| Crystal | Space group | Case | Theory | Remark | Result | expt. |
|---|---|---|---|---|---|---|
| Al3Sc3YN7 | R3m | - | PET-OMAD-S (machine-learned potential) | - | atomic volume 10.3 A^3/atom | - |
| Hf2ZrTiS8 | I-4 | - | DFT (PBEsol) | - | reciprocal of the direction-averaged inverse hole effective mass 0.479 m_0 | - |
| KNaVF6 | F-43m | +2% biaxial strain in the (001) plane, other dimensions held | DFT (PBEsol) | - | electronic DOS in a window of about ±0.2 eV centered on the Fermi energy 0.825 states/eV per atom; electron spin polarization in an energy window around E_F 100 %; largest atomic spin magnetic moment 0.946 μB; E(ε) − E(0) 2.033 meV per atom; half-trace of the in-plane stress tensor (compression negative) 1.504 GPa | - |
| GeBi2Sb2Te7 | P-3m1 | +1% biaxial strain in the (0001) plane | HSE06@PBE | doubtful: the step to a band edge, which was taken from another method's bands, may not hold here | calculated direct band gap 0.420 eV | - |
| Cu6In3Al2GaO12 | P-31m | -1% biaxial strain in the (0001) plane | DFT (PBE) | doubtful | half-trace of the in-plane stress tensor (compression negative) -2.147 GPa | - |
| Ag2Mg3Te4 | P-43m | - | DFT (PBEsol) | - | reciprocal of the direction-averaged inverse hole effective mass 0.204 m_0; Hill-averaged shear modulus G_H 10.58 GPa; Young's modulus (Voigt–Reuss–Hill average) 29.22 GPa; C11 50.79 GPa; C12 36.33 GPa | - |
| Ti3V2Ge3 | P63/mcm | -1.6% uniaxial strain along [0001] | r2SCAN meta-GGA | - | atomic volume 14.8 A^3/atom | - |
| GeScSbSe4 | I-4m2 | +2.4% uniaxial strain along [001] | r2SCAN meta-GGA | - | atomic volume 25.4 A^3/atom | - |
| Zn2Ga2O5 | P63/mmc | - | SevenNet-0 (machine-learned potential) | - | E_f -1.66 eV atom⁻¹ | - |
| PdPtTe4 | P2/m | - | DFT (PBEsol) | - | calculated E_gap 0.00 eV | - |
| YB6 | Pm-3m | - | DFT (PBE) | - | incompressibility 173 GPa | bulk modulus 165.9 GPa (cubic CaB6-type, 300 K, synchrotron X-ray diffraction in diamond anvil cell) |
| PbO (lead(II) oxide) | - | freestanding sheet, +1.2% uniaxial strain in its plane, at right angles to a shortest lattice vector | HSE03 | - | calculated E_gap 3.52 eV | - |
| TaW2N3 | C2/m | at 7.5 GPa | DFT (PBEsol) | - | calculated E_gap 0.00 eV | - |
| Al2NP | P3m1 | -1% biaxial strain in the (0001) plane | AM05 | - | softest optical mode frequency at q = 0 (negative if unstable) 145.1 cm-1 | - |
| ordered Mg0.375Zn0.625O | Pm | +1% biaxial strain in the (001) plane | PET-MAD-S 1.6 (machine-learned potential) | - | atomic volume 12.4 A^3/atom | - |
| KAlO2 | Fd-3m | - | HSE06@PBE | - | calculated direct band gap 4.512 eV | - |
| rock-salt silver bromide | - | +1% biaxial strain in the (111) plane | GFN1-xTB (tight binding) | - | softest optical mode frequency at q = 0 (negative if unstable) 58.94 cm-1 | - |
| CuAgLa2Ge4 | P-4m2 | - | DFT (PBE) | - | electronic DOS in a window of about ±0.2 eV centered on the Fermi energy 0.784 states/eV per atom | - |
| ordered Al1.5Ga0.5O3 | R3 | at 4 GPa | DFT (PBEsol) | - | softest optical mode frequency at q = 0 (negative if unstable) 219.4 cm-1; average electronic part of the relative permittivity 3.493; long-wavelength refractive index n_∞ averaged over polarisation directions 1.869; signed birefringence (n_ε − n_ω) -0.017 | - |
| TiZrBa2O6 | Fm-3m | - | DFT-LDA | - | atomic volume 13.2 A^3/atom | - |
| Co4B3 | C2/c | - | SevenNet-0 (machine-learned potential) | - | Hill-averaged shear modulus G_H 101.3 GPa; Young's modulus (Voigt–Reuss–Hill average) 271.1 GPa; Poisson's ratio (Voigt–Reuss–Hill average) 0.338; longitudinal wave velocity of the polycrystalline aggregate 7.347 km/s; transverse sound velocity v_t of the polycrystalline aggregate 3.634 km/s; Θ_D (elastic) 600.0 K | - |
| RuZrSr3O7 | I4mm | - | r2SCAN meta-GGA | - | electronic DOS in a window of about ±0.4 eV centered on the Fermi energy 0.185 states/eV per atom; electron spin polarization in an energy window around E_F -80.28 %; largest atomic spin magnetic moment 1.593 μB | - |
| Ga6PNAs3Sb | Cm | -0.5% biaxial strain in the (010) plane | DFT (PBE) | - | maximum first-shell As–neighbour separation r_max 2.476 angstrom; out-of-plane strain ε_⊥ for the (010) orientation 0.317 % | - |
| V2CdZnO7 | C2 | C2 order with 100% unlike pairs | DFT (PBEsol) | - | unit-cell edge length a 6.769 angstrom; b 8.718 angstrom; c 4.952 angstrom; mass density 4.567 g/cm3; average distance from each atom to its closest neighbor 1.786 angstrom | - |
| SrGa2 (strontium digallide) | P6/mmm | +1.6% uniaxial strain along [1-100], other dimensions held | DFT (PBEsol) | without LO-TO splitting | highest phonon wavenumber at q = 0 (without LO–TO splitting) 221 cm-1 | - |
| CuPtCo | P3m1 | -1.6% biaxial strain in the (0001) plane | LAK | - | electronic DOS in a window of about ±0.2 eV centered on the Fermi energy 0.684 states/eV per atom; average v_F 4.668 10⁵ m/s; electron spin polarization in an energy window around E_F -57.16 %; largest atomic spin magnetic moment 2.126 μB | - |
| AlGaInP3 | Cm | +1.5% biaxial strain in the (100) plane | PET-OMat-S (machine-learned potential) | - | E(ε) − E(0) 4.791 meV per atom; half-trace of the in-plane stress tensor (compression negative) 2.229 GPa | - |
| Ga2HgBa2O6 | R-3m | - | PBE+D3 | - | calculated direct band gap 0.685 eV | - |
| Al2Cu2S3Se | C2 | - | DFT (PBEsol) | - | average Al-site bond length (4 nearest neighbors) 2.305 angstrom | - |
| ordered Si3.5Ge1.5C2 | Imm2 | +1.5% biaxial strain in the (001) plane | DFT (PBEsol) | - | maximum first-shell Ge–neighbour separation r_max 2.350 angstrom; out-of-plane strain ε_⊥ for the (001) orientation -1.199 % | - |
| GeTiO4 | P-3m1 | P-3m1 order with 62% unlike pairs | HSE06 hybrid DFT | - | calculated E_gap 4.91 eV | - |
| SnTiPb2O6 | P4mm | - | LDA+U | - | electron band mass 0.40 m_0 | - |